epsilon-iron monosilicide [P213], (001) in-plane biaxial strain of +0.8% | SevenNet-l3i5 (machine-learned potential) | volume 11.1 Å³/atom
trigonal AlIn5N6 [P31m] | GFN1-xTB (tight binding) | volume 16.5 Å³/atom
orthorhombic Sb2Te3 (antimony telluride) [Immm] | PBE+D3(BJ) | volume 30.5 Å³/atom [measured: Sb2Te3 (R-3m): volume 31.24 Å³/atom (diffraction)]
Zn5Se2Te3 [R3m], -2% biaxial strain in the (10-10) plane | SevenNet-0+D3(BJ) (machine-learned potential) | volume 25.4 Å³/atom
trigonal CdO3Zn2 [P3m1] | RPBE | volume 14.3 Å³/atom
orthorhombic BaSnO3 (barium stannate) [Imma], Pnma starting geometry | SevenNet-l3i5 (machine-learned potential) | volume 14.7 Å³/atom [measured: BaSnO3 (Pm-3m): volume 13.87 Å³/atom (diffraction)]
monoclinic IIn4SSe2 [Cm] | rev-vdW-DF2 | volume 29.6 Å³/atom
In2PAs [P-4m2], +2% biaxial strain in the (001) plane | GFN1-xTB (tight binding) | volume 27.6 Å³/atom
AgCu2Sn [P-6m2], +0.8% biaxial strain in the (0001) plane | LDA | volume 17.1 Å³/atom
hcp palladium [P63/mmc] | r²SCAN | volume 15.1 Å³/atom [measured: Pd (Fm-3m): volume 14.75 Å³/atom (diffraction)]
hexagonal ordered Si0.5Ge0.5 [P-6m2] | r²SCAN | volume 21.3 Å³/atom
monoclinic Ge2Sb2Se5 [Cm] | LDA | volume 24.8 Å³/atom
NbW [Cmmm], -0.75% uniaxial strain along [010] | PET-OMat-S (machine-learned potential) | volume 17.1 Å³/atom
4H-zinc sulfide, P63mc configuration 1 prior to optimization | Stillinger-Weber (force field) | volume 19.7 Å³/atom [measured: volume 19.81 Å³/atom (4-layer polytype, diffraction)]
orthorhombic Co3Mo3Ta2 [Amm2], under 6 GPa | GGA-PBE | volume 14.1 Å³/atom
monoclinic Al3N6Sc2Y [C2/m] | PET-OMat-S (machine-learned potential) | volume 11.0 Å³/atom
tetragonal Mg6N2PSb [P4/mmm] | PET-OMat-S (machine-learned potential) | volume 15.7 Å³/atom
trigonal C2Ge2PbSi3 [P3m1] | rev-vdW-DF2 | volume 16.6 Å³/atom
MgAg2 [Fd-3m] | vdW-DF | volume 20.9 Å³/atom
TaNbC2 [P-6] | PET-OMAD-S (machine-learned potential) | volume 12.0 Å³/atom
orthorhombic BeHg2Te4Zn [Pmm2] | SevenNet-0 (machine-learned potential) | volume 30.9 Å³/atom
B2 ScCd [Pm-3m] | SevenNet-l3i5 (machine-learned potential) | volume 22.3 Å³/atom
orthorhombic Al4TaZr [Imma] | MACE-MPA-0 (machine-learned potential) | volume 17.0 Å³/atom
ReO3-type iron(III) fluoride [Pm-3m], (001) in-plane biaxial strain of +0.8% | PET-OMat-S (machine-learned potential) | volume 15.1 Å³/atom [measured: unstrained FeF3 (R-3c): volume 12.98 Å³/atom (diffraction)]
tetragonal ordered In0.5Ga0.5Se [P4/mmm] | PET-OMAD-S (machine-learned potential) | volume 22.5 Å³/atom
orthorhombic K3RbSeTe4 [Imm2], (001) in-plane biaxial strain of -1% | GGA-PBE | volume 42.8 Å³/atom
trigonal S2Se2TiZr [P3m1], (0001) in-plane biaxial strain of -3% | SevenNet-0+D3(BJ) (machine-learned potential) | volume 20.4 Å³/atom
cubic Ge6Ni7Ti4 [Im-3m] | PET-OMat-S (machine-learned potential) | volume 13.5 Å³/atom
rhombohedral C7Si6Sn [R3m], [1-100] axis strained uniaxially by +3% | GGA-PBEsol | volume 11.3 Å³/atom
monoclinic N5NbTi4 [C2/m], (010) in-plane biaxial strain of +2% | GFN1-xTB (tight binding) | volume 8.8 Å³/atom
monoclinic AlGaO6Sc2 [Cm] | GGA-PBEsol | volume 10.7 Å³/atom
hexagonal MnP (manganese phosphide) [P63/mmc] | SevenNet-0 (machine-learned potential) | volume 13.3 Å³/atom [measured: MnP (Pnma): volume 12.34 Å³/atom (diffraction)]